{"formula": "D03 Fe3Ga", "sg": "Fm-3m", "case": "(331) surface", "xc": "DFT (PBEsol)", "surface energy per unit area [J m⁻²]": 2.48}
{"formula": "Hf6Fe16Si7", "sg": "Fm-3m", "xc": "r2SCAN meta-GGA", "mass density [g/cm³]": 9.30, "decomposition energy (negative if stable) [meV per atom]": 63, "atomization energy per atom [eV per atom]": 5.42, "total density of states (TDOS) at E_F [per eV per atom]": 0.69}
{"formula": "Sc2SiTe", "sg": "R-3m", "xc": "HSE06 hybrid DFT", "calculated VBM–CBM gap [eV]": 0.00}
{"formula": "CsPOS2", "sg": "Immm", "xc": "r2SCAN+rVV10", "heat of formation [eV per atom]": -1.36}
{"formula": "Gd2Mo2O7", "sg": "Fd-3m", "xc": "r2SCAN+DMFT at 600 K, paramagnetic", "largest single-axis instantaneous local moment from dynamical mean-field theory [μ_B]": 2.15, "largest persistent on-site moment along one axis in the paramagnetic DMFT solution [μ_B]": 1.70, "DMFT spectral gap in the paramagnetic state [eV]": 0.0}
{"formula": "SrBiMn2O6", "sg": "#107", "xc": "r2SCAN meta-GGA", "magnetic moment per atom [Bohr magnetons per atom]": 0.70}
{"formula": "Sn3Te4", "sg": "#166", "xc": "rev-vdW-DF2", "V/N [Å^3/atom]": 32.0}
{"formula": "CaSnSe2(10-17)", "sg": "#166", "xc": "r2SCAN+rVV10", "surface energy per unit area [J m⁻²]": 0.41}
{"formula": "MgCr2Se4", "sg": "#227", "xc": "r2SCAN meta-GGA", "heat of formation [eV per atom]": -1.03}
{"formula": "SrCrO4", "sg": "I41/a", "xc": "r2SCAN+U", "V/N [Å^3/atom]": 13.8, "experiment": "SrCrO4 (P21/c): volume 14.26 Å³/atom (diffraction)"}
{"formula": "Cs2TiS3(111)", "sg": "#63", "xc": "r2SCAN meta-GGA", "valence band maximum below the vacuum level [eV]": 4.51}
{"formula": "Ca5Al9(0001)", "sg": "#166", "xc": "r2SCAN meta-GGA", "surface energy per unit area [J m⁻²]": 0.70}
{"formula": "CaMg3(CO3)4", "sg": "R32", "xc": "r2SCAN+rVV10", "heat of formation [eV per atom]": -2.31, "experiment": "formation enthalpy -4529.6 kJ/mol (huntite, 298.15 K)"}
{"formula": "Sr3Ti2O6", "sg": "#139", "xc": "PBEsol+DMFT at 600 K", "DMFT magnetic-ion character of the band-edge states (lesser of the two edge values, 0 if there is no gap or a broad band defines it) [%]": 0.00}
{"formula": "Cs3Mg2Cl7", "sg": "#139", "xc": "r2SCAN meta-GGA", "shear modulus [GPa]": 11, "elastic modulus (E) [GPa]": 29}
{"formula": "MgGaO(PO4)", "sg": "#15", "xc": "r2SCAN meta-GGA", "magnetic moment per atom [Bohr magnetons per atom]": 0.00}